Computed values

MS0 predicts that a (001)-oriented orthorhombic ScCa2O3 surface (space group Immm, orthorhombic) (slab thickness = 19.7 Å) has a work function of 3.48 eV. DFT (LDA) predicts that a (010)-oriented orthorhombic Pd3Pt4 surface (space group Immm, orthorhombic) (slab thickness = 9.8 Å) (remark: doubtful: it includes the strain energy of another functional's geometry) has a surface energy of 2.48 J/m². hybrid DFT (HSE06) predicts that the point defect Mn_Mo in cubic MoWTaTi (space group F-43m, cubic) (1/8 substitution) has a substitution energy of 1.62 eV. DFT (r2SCAN) predicts that a (110)-oriented tetragonal PdTa surface (space group P4/mmm, tetragonal) (slab thickness = 5.9 Å) has a density of states within about 0.2 eV of the Fermi level of 0.712 states/eV per atom. rVV10 gives the point defect As_Se (next to 2 Pb and 3 Sn) in monoclinic SnPbSSe (space group Cm, monoclinic) (1/6 substitution) a substitution energy of 1.55 eV. DFT (r2SCAN) gives the neutral point defect Se_S (next to 2 Mo and 1 Nb) in triclinic MoNbS2Se2 (space group P-1, triclinic) (24-atom supercell, referenced to the pure elements) (remark: doubtful: it includes the strain energy of another functional's geometry) a defect formation energy of 0.38 eV. HISS gives a (001)-oriented monoclinic Nb2Ti3C4 surface (space group C2/m, monoclinic) (slab thickness = 13.1 Å) (remark: doubtful: it includes the strain energy of another functional's geometry) a surface energy of 2.69 J/m². DFT-PBEsol predicts that a neutral Ge-on-Sn antisite (site 2 of 3) in SnGeSe2 (space group P3m1) (36-atom cell) has a computed gap between filled and empty levels of 0.178 eV. HSE06+D3(BJ) predicts that a neutral Se-on-Te antisite (site 1 of 2) in WMoSSe2Te (space group P3m1) (48-atom cell) has a computed gap between filled and empty levels of 0.000 eV. DFT (r2SCAN) gives La2Cu2O5 (space group Pbam) a volume of 12.4 Å³ per atom. In the lab, it shows a volume of 12.44 Å³/atom (10 K, diffraction). HSEsol gives a (010)-oriented orthorhombic Ni5Mn surface (space group Cmmm, orthorhombic) (slab thickness = 10.5 Å) (remark: doubtful) a work function of 4.49 eV. v2-sregTM predicts that the (110) surface of Sc3Te2Se2 (space group C2/m) (11.1 Å film) has a density of states within about 0.2 eV of the Fermi level of 0.318 states/eV per atom. DFT (r2SCAN) gives the neutral point defect La_In (next to 2 In and 8 La) in monoclinic In3La5 (space group C2/c, monoclinic) (La-rich limit, 32-atom supercell) a defect formation energy of -0.11 eV. HSE12s predicts that the neutral point defect Au_Pt in cubic AuPtCa2 (space group Fm-3m, cubic) (calculated in a cell of 32 atoms) has a density of states within about 0.4 eV of the Fermi level of 0.404 states/eV per atom. PBEsol+D3(BJ) predicts that the point defect Si_As (6-fold site) in monoclinic As2SSe2 (space group C2/m, monoclinic) (1/12 substitution) (remark: doubtful: it includes the strain energy of another functional's geometry) has a substitution energy of -0.58 eV. r2SCAN+D3(BJ) predicts that orthorhombic Ga2In2P3As (space group Fmm2, orthorhombic) has a computed widest gap near the Fermi level of 1.054 eV and a computed gap between filled and empty levels of 1.054 eV. DFT (LDA) predicts that the point defect Bi_Si in orthorhombic PtSi2 (space group Pnnm, orthorhombic) (1/16 substitution) (remark: doubtful: it includes the strain energy of another functional's geometry) has a substitution energy of 1.12 eV. PET-OMat-S (machine-learned potential) predicts that a (110)-oriented tetragonal Zr5Se4 surface (space group I4/m, tetragonal) (slab thickness = 21.9 Å) has a surface energy of 0.50 J/m². r2SCAN+SOC gives orthorhombic GaCuZr (space group Pnma, orthorhombic) (remark: doubtful: it includes the strain energy of another functional's geometry) an energy of formation of -0.51 eV per atom. r2SCAN+D3(BJ) predicts that the (100) surface of Zr3GeO (space group Cmcm) (7.0 Å film) has a work function of 3.14 eV. optB86b-vdW gives the (010) surface of Ru4Ni (space group Immm) (3.7 Å film) (remark: doubtful: it includes the strain energy of another functional's geometry) a surface energy of 3.22 J/m². DFT-PBEsol predicts that the point defect Mn_Co (site 2 of 2) in hexagonal AlCo6Mo (space group P-6m2, hexagonal) (1/18 substitution) has a density of states within about 0.4 eV of the Fermi level of 1.286 states/eV per atom, a spin polarisation near the Fermi level of -4.49 %, a net spin moment of the cell of 5.442 μB and a largest spin moment on one atom of 1.989 μB. r2SCAN+rVV10 predicts that the point defect S_O (5-fold site) in monoclinic NbCrSr2O6 (space group C2/m, monoclinic) (1/18 substitution) (remark: not the ground state) has a net spin moment of the cell of 9 μB and a largest spin moment on one atom of 2.509 μB. DFT (r2SCAN) predicts that a (110)-oriented half-Heusler IrZrAs surface (slab thickness = 4.3 Å) has a mean distance to the nearest neighbour of 2.487 Å, a distance between the film's outermost nuclei of 2.196 Å and a shortest distance between two atoms of 2.459 Å. DFT (r2SCAN) predicts that orthorhombic Al3Zn2La2 (space group Cmcm, orthorhombic) has a lattice constant a of 4.584 Å, a lattice constant b of 19.52 Å and a lattice constant c of 7.182 Å. DFT-PBEsol predicts that the neutral point defect Cu_Al (14-fold site) in orthorhombic Al8Cu4Yb (space group Immm, orthorhombic) (calculated in a cell of 26 atoms) (remark: doubtful: it relaxed to a cell whose proportions differ from the given one's by over 8%) has a density of states within about 0.4 eV of the Fermi level of 0.677 states/eV per atom. r2SCAN+rVV10 gives a two-dimensional crystal of trigonal HgBr2 (space group P-3m1, trigonal) (layer number N = 1) an electron affinity of 4.77 eV. DFT (r2SCAN) gives a (11-20)-oriented rhombohedral PdRh2Ru surface (space group R-3m, rhombohedral) (slab thickness = 5.4 Å) a work function of 4.74 eV. HISS predicts that a (001)-oriented slab of Sr2SbBr (approx. thickness: 10 Å, orientation: {100} (parent cubic basis), substitution: P for outermost Sb) has a computed band gap of 1.94 eV. DFT (LDA) gives the neutral point defect v_Ir (site 1 of 3) in tetragonal Ir4Y2Ge3Si (space group P-4m2, tetragonal) (30-atom supercell, referenced to the pure elements) (remark: doubtful: it includes the strain energy of another functional's geometry) a defect formation energy of 1.58 eV. hybrid DFT (HSE06) predicts that a (100)-oriented tetragonal SnPt2Y2 surface (space group P4/mbm, tetragonal) (slab thickness = 11.4 Å) has a computed band gap of 0.00 eV. rVV10 predicts that trigonal Bi4InTe7 (space group P-3m1, trigonal) has a density of states within about 0.4 eV of the Fermi level of 0.254 states/eV per atom.